Simulation summary

We ran PBEsol on K2TaNbO6 (I4mm) (remark: doubtful: the cell and its end members may not have kept one structure) and found that its ΔH_mix relative to KNbO3 (P4mm) and KTaO3 (P4mm) is 2.022 meV per atom.
When the (1 1 0) facet of PbSn4Se5 (I4/mmm) (12.0 Å thin film) is calculated with PBE, the IP is 4.0 eV.
When a Cd dopant on a Ga site (site 2 of 2) in ScGa2AlO6 (R3) (substitution level 1/8) is calculated with PBEsol (remark: doubtful), the total spin moment per cell is 0.999 μB.
We ran PBE on the (100) surface of stishovite (SiO2) (P42/mnm) (12.7 Å film) and found that its IP is 8.5 eV. Experimentally, SiO2 (amorphous) has an ionisation energy of 9.4 eV.
We ran PET-MAD-S 1.6 (machine-learned potential) on the (11-20) facet of PdPtF6 (R-3) (13.2 Å thin film) and found that its γ_surf is 0.6 J/m².
When the (110) surface of Ta3Ti (Fm-3m) (4.7 Å film) is calculated with PBE, the workfunction is 4.4 eV.
We ran PBEsol on a thin (001)-oriented layer of PtNi2 (roughly 12 Å in thickness, a {110} face of the cubic parent, outermost nickel substituted with copper) and found that its nearest-neighbor distance averaged over all atoms is 2.532 Å, its thickness between the outermost atoms is 10.25 Å and its distance from a substituent to the closest unsubstituted atom of the slab is 2.535 Å.
We ran PBEsol on Pb5SSe2Te2 (R3m) and found that its lattice constant a is 4.381 Å, its c-axis lattice parameter is 53.62 Å, its D_calc is 8.278 g/cm3, its nearest-neighbor distance averaged over all atoms is 3.062 Å and its minimum distance between any two atoms is 2.982 Å.
When the (100) surface of In4GaAs5 (Imm2) (6.5 Å film) is calculated with SevenNet-0 (machine-learned potential), the γ_surf is 0.4 J/m².
We ran LDA on the (1 1 0) facet of zinc-blende cadmium telluride (4.5 Å thin film) and found that its electron affinity (EA) is 3.6 eV. Experimentally, CdTe (zinc blende, F-43m) has an electron affinity of 4.28 eV (300 K).
We ran PBEsol on fluorite-type niobium dihydride and found that its average DOS within approximately ±0.4 eV of the Fermi level is 0.362 states/eV per atom.
When Hf3AlN (Cmcm) is calculated with PBEsol, the average DOS within approximately ±0.2 eV of the Fermi level is 0.485 states/eV per atom.
We ran PBE0@PBE on the (1 0 0) facet of HInO2 (Pmn2_1) (6.7 Å thin film) and found that its calculated lowest direct band-gap energy E_dir is 4.125 eV. In the lab, HInO2 (Pmn21) shows an optical gap of 3.7 eV (at an unstated temperature, by diffuse reflectance, on a powder).
When a Cu dopant on a Ni site in NiAs-type nickel(II) telluride (biaxial ε_∥ = +0.5% on (0001), doping level 1/16) is calculated with r2SCAN, the average DOS within approximately ±0.4 eV of the Fermi level is 0.602 states/eV per atom.
When the (0 0 1) facet of pyrite-type palladium diarsenide (6.0 Å thin film) is calculated with PBEsol, the electron affinity (EA) is 4.8 eV.
We ran PBE on the (11-20) surface of NaSn2As2 (R-3m) (4.1 Å film) and found that its nearest-neighbor distance averaged over all atoms is 2.662 Å, its film thickness measured between the outermost atomic centers is 2.343 Å and its minimum distance between any two atoms is 2.587 Å.
We ran WC on the (001) surface of YNbO4 (P2/c) (7.9 Å film) (remark: doubtful: it includes the strain energy of another functional's geometry) and found that its γ_surf is 1.0 J/m².
When LiO4I (I4_1/a) is calculated with PBEsol+D3 (remark: doubtful: it relaxed to a cell whose proportions differ from the given one's by over 8%), the B_0 is 42 GPa.
When Mg2Sn3Ge3O8 (Pm) is calculated with PBEsol, the orientationally averaged effective hole mass (harmonic average) is 3.094 m_e.
When the (001) surface of Rh3Te4 (C2/m) (5.9 Å film) is calculated with PBEsol, the nearest-neighbor distance averaged over all atoms is 2.580 Å, the film thickness measured between the outermost atomic centers is 5.197 Å and the minimum distance between any two atoms is 2.567 Å.
We ran PET-OMAD-S (machine-learned potential) on a Cl dopant on a Se site (site 2 of 4) in 4Hc-tantalum diselenide (substitution level 1/24) (remark: doubtful: it includes the strain energy of another functional's geometry) and found that its energy of substitution is -0.8 eV.
When the (11-20) facet of GaAlN2 (P3m1) (7.9 Å thin film) is calculated with PBE, the IP is 5.7 eV.
When AgInTe2 (R3m) is calculated with PBE, the volume is 35 Å³ per atom. Experiment gives AgInTe2 (I-42d) a volume of 33.02 Å³/atom (diffraction).
We ran LDA on a Sb dopant on a Se site (site 6 of 6) in SnPt3S2Se6 (P3m1) (substitution level 1/24) and found that its average DOS within approximately ±0.4 eV of the Fermi level is 0.198 states/eV per atom.
When the (1 0 0) facet of tungsten digermanide (I4/mmm) (8.3 Å thin film) is calculated with r2SCAN+rVV10, the average DOS within approximately ±0.2 eV of the Fermi level is 0.498 states/eV per atom.
We ran PBEsol0 on ZnCdHg2S4 (P-42m) and found that its calculated E_g is 1.9 eV.
When the (1 0 0) facet of MgZnF4 (P-42_1m) (4.7 Å thin film) is calculated with PBE, the γ_surf is 0.5 J/m².
When a sheet of Hf2ZrSnSe4Te3S is calculated with r2SCAN (remark: doubtful), the workfunction is 5.6 eV.
We ran r2SCAN on TiSnS2Se2 (P3m1) and found that its average DOS within approximately ±0.4 eV of the Fermi level is 0.111 states/eV per atom.
We ran rigid-ion Morse (force field) on MgZnSiGeO6 (R3) and found that its Hill shear modulus is 89.88 GPa, its Hill Young's modulus E_H is 234.4 GPa, its elastic constant C11 is 390.5 GPa, its elastic constant C12 is 163.5 GPa, its elastic constant C13 is 91.23 GPa and its elastic constant C33 is 339.1 GPa.
We ran HSE06@PBE on the (11-20) facet of hexagonal zinc sulfide (3.8 Å thin film) and found that its calculated E_g is 4.2 eV. In experiments on bulk ZnS (2H, P63mc), the band gap is 3.91 eV (2 K, gap at Gamma).
We ran PBEsol on SnGeSiN4 (P2_1/m) and found that its lattice constant a is 8.091 Å, its lattice parameter b is 3.123 Å, its c-axis lattice parameter is 8.198 Å, its D_calc is 5.026 g/cm3, its nearest-neighbor distance averaged over all atoms is 1.806 Å and its interaxial angle β in the conventional cell is 118.5 deg.